Computed values

1. CsBO(OH)2 (space group P4bm): HSE06 hybrid DFT calculated band gap 6.5 eV
2. Ar3Hg (space group P63/mmc): r2SCAN+rVV10 calculated band gap 3.6 eV
3. Na5Al3F14 (space group P4/mnc): r2SCAN meta-GGA calculated band gap 7.8 eV
4. CaScTcH6 (space group F-43m): HSE06 hybrid DFT calculated band gap 2.9 eV
5. Li3Au(OH)2 (space group Pmmn): HSE06 hybrid DFT calculated band gap 1.9 eV
6. PbSb2O6-type SrSb2O6: r2SCAN meta-GGA calculated band gap 3.7 eV; vs expt.: band gap = 5.0 eV (powder, optical)
7. Na3Li3Te2F2 (space group R-3m): HSE06+D3 calculated band gap 3.9 eV
8. ScOBr (space group Cmcm): r2SCAN+D4 calculated band gap 3.7 eV
9. MgInCl3 (space group Pm-3m): HSE06 hybrid DFT calculated band gap 4.3 eV
10. Cs2HfCl6 (space group P-3m1): DD-r2SCANH with spin-orbit coupling calculated band gap 7.5 eV; vs expt.: Cs2HfCl6 (Fm-3m): optical gap = 5.6 eV (powder, photoluminescence excitation maximum of the intrinsic 375 nm emission)
11. Si3P2 (space group P21/m): DD-r2SCANH calculated band gap 1.5 eV
12. Li2BeSiS4 (space group I-4): HSE06 hybrid DFT calculated band gap 4.2 eV
13. Cs2Sn2O3 (space group P21): r2SCAN+rVV10 calculated band gap 2.4 eV
14. TlSbF6 (space group R-3): HSE06 hybrid DFT calculated band gap 5.5 eV
15. Sm2ZnGe2 (space group P4/mbm): r2SCAN meta-GGA (remark: 4f levels left out) calculated band gap 0.0 eV
16. LiAsTe2 (space group Cc): HSE06 hybrid DFT calculated band gap 0.6 eV
17. LiMoS2 (space group P-1): HSE06 hybrid DFT calculated band gap 1.6 eV
18. ilmenite-type MgGeO3: DD-r2SCANH with spin-orbit coupling calculated band gap 7.6 eV; vs expt.: MgGeO3 (Pbca): optical gap = 5.68 eV (polycrystal, 295 K, diffuse reflectance)
19. CaHBr (space group R-3m): r2SCAN+rVV10 calculated band gap 2.8 eV
20. Li2MoO4 (space group I-4): HSE06 hybrid DFT calculated band gap 5.8 eV
21. Li2PdSiO4 (space group P4/nmm): r2SCAN meta-GGA calculated band gap 1.8 eV
22. YPS (space group Pnma): HSE06 hybrid DFT calculated band gap 0.9 eV
23. TiS (space group P-6m2): HSE06 hybrid DFT calculated band gap 0.0 eV
24. LuSBr (space group Pmmn): r2SCAN+rVV10 calculated band gap 3.1 eV
25. In2(CN2)3 (space group R-3c): HSE06 hybrid DFT calculated band gap 3.4 eV
26. Na3TaS4 (space group P-421c): HSE06 hybrid DFT calculated band gap 3.1 eV
27. Li2SrTl (space group Fm-3m): DFT (PBE) calculated band gap 0.0 eV
28. SrGeN2 (space group P212121): r2SCAN meta-GGA calculated band gap 3.4 eV
29. LiW2N4H3 (space group R3m): vdW-DF3-opt2 calculated band gap 1.0 eV
30. Sr2H3Br (space group P-3m1): evGW0 calculated band gap 4.3 eV
31. ordered TlI0.5Br0.5 (space group P63/mmc): r2SCAN meta-GGA calculated band gap 2.3 eV
32. MoGeSi (space group Cmcm): r2SCAN meta-GGA calculated band gap 0.0 eV